r²SCAN gives orthorhombic Sr₂Ag₃ (Cmcm) a line resistivity at 8 nm linewidth and 300 K (square cross-section, r2SCAN with any spin-orbit coupling correction) of 27.6 μΩ cm, a τ_Drude (300 K, r2SCAN, SOC-corrected where applicable) of 16.8 fs, a Ziman resistivity ρe-ph at T = 77 K of 3.70 μΩ cm, an unscreened free-carrier plasma energy (r2SCAN meta-GGA, any SOC correction included) of 4.21 eV, a relative increase in electron-phonon resistivity with temperature at 300 K in r²SCAN (spin-orbit correction included, if any) of 0.340 % per K and a maximum-to-minimum directional resistivity ratio from r2SCAN with any spin-orbit coupling correction of 1.84.
DD-RSH-CAM with spin-orbit coupling gives triclinic Ba₃Ga₄O₉ (P-1) an offset of the lowest direct gap above the band gap calculated with DD-RSH-CAM of 0.06 eV.
r²SCAN+rVV10 with the gap of HSE06, with independent particles gives monoclinic zinc tungstate (ZnWO₄) (P2/c) a largest principal value of the long-wavelength refractive index n∞ of 2.29 and an effective single-oscillator energy of 7.9 eV.
r²SCAN+U gives orthorhombic Ni₂IO₆ (Pnnm) an average volume per atom of 10.9 Å³/atom.
HSE06 gives tetragonal PZT 25/75 (Pb₄ZrTi₃O₁₂) (I4mm) a calculated band-gap energy (incl. SOC) of 3.25 eV, a mass density of 7.54 g cm⁻³ and a decomposition energy (negative if stable) of 23 meV/atom.
r²SCAN+rVV10 predicts that BaY2O2 (I4/mmm) has a mass density of 4.01 g cm⁻³, a decomposition energy (negative if stable) of 85 meV/atom, an atomization energy per atom of 5.85 eV/atom and a N(EF) of 0.49 per eV per atom.
r²SCAN predicts that monoclinic CuPdS₂ (P2₁/c) has a G of 29 GPa and an E of 78 GPa.
r²SCAN+DMFT at 600 K with a fixed double counting predicts that tetragonal Mn₃Co₄Ga (I4/mmm) has a resistivity change with the assumed scattering rate scaled by 0.1 of 3 %, a DMFT-calculated S²/ρ in the PM phase at 600 K of 1.4 μW/(cm K²) and a paramagnetic DMFT electronic thermal conductivity at 600 K of 9.4 W m⁻¹ K⁻¹.
HSE06+D3 gives ZrSeS (P3m1) (temperature: 300) a lattice thermal conductivity along the most conductive direction at 300 K from the Boltzmann transport equation with HSE06 of 13.76 W m⁻¹ K⁻¹, an average isotopically pure lattice thermal conductivity at 300 K (BTE, HSE06) of 10.87 W m⁻¹ K⁻¹, a fraction of the scattering of heat-carrying phonons arising from four-phonon (4ph) processes in an HSE06 Boltzmann transport calculation at 300 K of 6.0 %, a phonon mean free path at which the normalized cumulative κL reaches 0.5 (BTE with HSE06, T = 300 K) of 58.4 nm, a BTE-calculated a-axis lattice thermal conductivity κL at T = 300 K at the HSE06 level of 13.76 W m⁻¹ K⁻¹ and a κph,b (300 K, HSE06 BTE) of 13.76 W m⁻¹ K⁻¹.
r²SCAN+rVV10 gives the (110) surface plane of monoclinic digallium tritelluride (Ga₂Te₃) (Cc) (remark: may be polar) a surface energy per unit area of 0.54 J m-2.
r²SCAN predicts that Ti3Cu4Al2 (I4/mmm) (remark: the magnetic order is undecided) has a total magnetic moment per atom of 0.09 μB/atom.
HSE06 predicts that monoclinic Ti₂Si₂O₇ (C2/m) has a total magnetic moment per atom of 0.00 μB/atom.
r²SCAN gives spinel cobalt ferrite (Fd-3m) a G of 68 GPa and an E of 180 GPa.
r²SCAN predicts that orthorhombic K₂CuP (Cmcm) has a lattice contribution to the thermal conductivity at 300 K, maximized over direction (Boltzmann equation, r2SCAN functional) of 2.01 W m⁻¹ K⁻¹.
HSE06 gives tetragonal Rb₇O₂Br₃ (I4/mmm) a calculated VBM–CBM gap of 1.70 eV.
an independent-particle absorption spectrum (r²SCAN, shifted to HSE06's gap) predicts that tetragonal Zn₈Te₇Se (P-42m) has a calculated optical absorption edge minus bandgap of 0.04 eV.
r²SCAN predicts that trigonal Ca₅Ta₄O₁₅ (P-3c1) has an average sound velocity vm of 4.01 km s⁻¹, a maximum sound velocity over all directions of 6.89 km s⁻¹, a minimum acoustic velocity v_min over all propagation directions of 3.38 km s⁻¹, a characteristic acoustic impedance of the polycrystalline material of 41.9 MRayl and a Cahill's glass limit of the phonon thermal conductivity at 300 K of 1.18 W m⁻¹ K⁻¹.
an optimally tuned hybrid (PBE-based) gives monoclinic zinc hydrazinecarboxylate (ZnC₂O₄N₄H₆) (Pc) a tuned fraction of short-range exact exchange of 35.8 % and a quadratic spread of the Wannier function used to tune the functional of 2.30 Å².
r²SCAN gives the (100) surface plane of cubic Co₇ZnN₂ (Fm-3m) a surface energy per unit area of 1.80 J m-2.
r²SCAN gives the (101) surface plane of orthorhombic auric oxide (Au₂O₃) (Fdd2) (remark: may be polar) a surface energy per unit area of 0.93 J m-2.
r²SCAN predicts that the (001) surface of FeCo2B (Pnma) has a work function Φ of 4.57 eV.
r²SCAN gives Hf2CuAl3 (R-3m) a bulk modulus K of 134 GPa.
r²SCAN predicts that cubic GdAg₄Cd (F-43m) has an average volume per atom of 20.1 Å³/atom.
r²SCAN gives the (10-10) surface plane of hexagonal Ti₂CAs (P6₃/mmc) a work function Φ of 4.63 eV.
r²SCAN+rVV10 predicts that cubic In₃GaP₄ (P-43m) has a calculated minimum direct band gap of 0.06 eV. Measurements on In0.75Ga0.25P (P63mc) find a band gap of 1.6 eV (nanostructure, 10 K, photoluminescence assigned to band-to-band emission).
the Boltzmann equation for a metal (on r²SCAN's electron-phonon coupling, with PBEsol's spin-orbit correction) gives trigonal GeSiTe₃ (P-31m) an electronic mean free path ℓ at T = 300 K from r²SCAN, with any spin–orbit coupling correction included of 5.1 nm, a r2SCAN electron-phonon resistivity at 300 K, SOC-corrected where applicable of 122.65 μΩ cm, a line resistivity at 8 nm linewidth and 300 K (square cross-section, r2SCAN with any spin-orbit coupling correction) of 147.4 μΩ cm, a τ_Drude (300 K, r2SCAN, SOC-corrected where applicable) of 7.4 fs, a ratio of the largest to the smallest principal resistivity of 2.14 and a phonon-limited resistivity along the most conductive direction at 300 K of 100.87 μΩ cm.
r²SCAN+rVV10 gives Sn2SiS6 (C2/c) a G of 12 GPa and an E of 28 GPa.
r²SCAN predicts that the (10-10) surface plane of β-uranium disilicide (P6/mmm) has a surface energy per unit area of 1.22 J m-2.
HSE06 with spin-orbit coupling predicts that monoclinic gold monosulfide (AuS) (C2/m) has a signed inversion gap at the HSE06 level (positive if normal, negative if inverted) of 1.78 eV, an energy gap Eg from HSE06 with spin-orbit interaction of 0.55 eV and a topologically nontrivial band gap calculated with HSE06 of 0.00 eV.
r²SCAN+rVV10 gives the (112) surface plane of tetragonal Ag₂CuSbTe₄ (I-42m) a surface energy per unit area of 0.36 J m-2.
r²SCAN+rVV10 gives rock-salt yttrium antimonide (Fm-3m) an average volume per atom of 29.6 Å³/atom. Experiment gives it a volume of 29.28 Å³/atom (diffraction).
r²SCAN predicts that monoclinic Cu₂CdSnTeS₃ (Cm) has a formation energy from the elements of -0.44 eV/atom.